Simulation summary

DFT (PBEsol) predicts that lithium barium gallium phosphide (LiBaGaP2) (I-4m2) (+1% uniaxial strain along [001]) has a directionally averaged hole effective mass (harmonic mean) of 0.275 m_0, an E(ε) − E(0) of 0.504 meV atom⁻¹ and an axial stress under uniaxial loading (tensile positive) of 0.835 GPa.
DFT (PBE) gives barium lead tin oxide (BaPbSn2O6) (P4/mmm) an incompressibility of 140 GPa.
DFT (PBEsol) gives KLiNb2O6 (R3) (remark: without LO-TO splitting) a highest optical phonon frequency at Γ of 904 1/cm.
r2SCAN meta-GGA gives H12CuGeN2O6 (P-1) (remark: doubtful: it includes the strain energy of another functional's geometry) a ΔHf of -0.9 eV/atom.
PBE+U gives intermetallic Gd4CoAl (F-43m) a maximum site-projected spin moment of 7.060 μ_B.
PBE0@PBE predicts that Rb5Cl4I (P4/mmm) has a theoretical minimum direct band gap of 5.564 eV.
r2SCAN meta-GGA predicts that BaPCl (Cc) (-3% biaxial strain in the (001) plane, other dimensions held) has an E(ε) − E(0) of 14.45 meV atom⁻¹ and a half-trace of the in-plane stress tensor (compression negative) of -2.465 GPa.
PET-OMAD-S+D3(BJ) (machine-learned potential) predicts that indium aluminum arsenide (InAl5As6) (P3m1) has a volume of 23 Å³/atom.
DFT (PBEsol) predicts that ZnSiO3 (Cm) (remark: doubtful) has a directionally averaged hole effective mass (harmonic mean) of 1.440 m_0.
r2SCAN meta-GGA gives aluminum gallium nitride (AlGa3N4) (P3m1) (-2.25% uniaxial strain along [11-20]) a theoretical minimum direct band gap of 2.729 eV. In the lab, AlGa3N4 (alloy, P63mc) shows a band gap of 3.95 eV (film, 106 nm, 300 K, spectroscopic ellipsometry).
r2SCAN meta-GGA predicts that intermetallic TiNbCo6 (P4/mmm) has a volume of 11 Å³/atom.
DFT-LDA predicts that yttrium indium oxide (YIn3O6) (R3) has a mass per unit volume of 6.851 g/cc, a mean nearest-neighbour distance of 2.125 Å, a unit-cell parameter a of 5.525 Å, a cell length c of 14.56 Å and an average distance from the Y site to its 6 nearest neighbors of 2.255 Å.
DFT (PBE) gives GaAl2PAs2 (P3m1) a minimum optical phonon frequency ω_min at the Γ point (imaginary modes negative) of 63.49 1/cm.
PET-OMAD-S (machine-learned potential) predicts that ZB GaAs (-4.5% uniaxial strain along [111], other dimensions held) has a minimum optical phonon frequency ω_min at the Γ point (imaginary modes negative) of 268.8 1/cm.
r2SCAN meta-GGA predicts that tungsten molybdenum silicide (W2MoSi6) (C2/m) (-0.5% biaxial strain in the (010) plane) (remark: without LO-TO splitting) has a highest optical phonon frequency at Γ of 463 1/cm.
r2SCAN meta-GGA predicts that fcc Ni has a volume of 11 Å³/atom. As measured, it has a volume of 10.94 Å³/atom (293 K, diffraction).